First-principles data

Compound & Space group & System & Theory & Remark & Result & measured \\
\hline
Zr2TaRu6Zn3 & Cmmm & - & DFT-r2SCAN & - & near-Fermi-level density of states (DOS, window half-width ≈ 0.4 eV) 0.767 states/eV per atom & - \\
Ti4GaSi & I422 & - & DFT-HSE06 & - & near-Fermi-level density of states (DOS, window half-width ≈ 0.2 eV) 0.468 states/eV per atom & - \\
Na2InGaTe4 & I-4 & - & DFT-PBEsol & - & atomic volume 35.3 Å³ per atom & - \\
nickel carbodiimide & Cmcm & - & DFT-r2SCAN & - & atomic volume 9.8 Å³ per atom & NiCN2 (P63/mmc): volume = 9.98 Å³/atom (293 K, diffraction) \\
Na2Pd3Se4 & Fmmm & - & DFT-HSE06 & - & calculated band gap 0.97 eV & - \\
Y2CBr2 & R-3m & +2.4% shear, axes [11-20] and [0001] & r2SCAN+D3(BJ) & without LO-TO splitting & top zone-centre optical mode 516 cm-1 & - \\
L12 TiAl3 & Pm-3m & -0.5% biaxial strain in the (001) plane & DFT-r2SCAN & - & near-Fermi-level density of states (DOS, window half-width ≈ 0.2 eV) 0.549 states/eV per atom; avg. Fermi velocity v_F 5.415 10⁵ m/s; total energy per atom referenced to zero strain 0.585 meV atom⁻¹; mean in-plane stress σ_∥ (positive = tensile) -1.238 GPa & - \\
LiLa2AuO2Se2 & P-4m2 & - & DFT-PBEsol & - & frequency of the lowest Γ-point optical mode (negative values denote imaginary frequencies) 34.91 cm-1 & - \\
Hg2Zn3SSe4 & R3m & - & DFT-r2SCAN & doubtful & lattice thermal conductivity parallel to c (300 K) 0.760 W/(m K) & - \\
Zr2N & P-31m & lattice parameters set to Zr2O values & DFT-HSE06 & - & near-Fermi-level density of states (DOS, window half-width ≈ 0.2 eV) 0.591 states/eV per atom & - \\
ZnSiSb2 & I-42d & -0.5% isotropic strain within the (100) plane & DFT-PBEsol & - & atomic volume 26.9 Å³ per atom & - \\
PdTa2S4Se2 & C2/m & - & rVV10 & - & atomic volume 21.0 Å³ per atom & - \\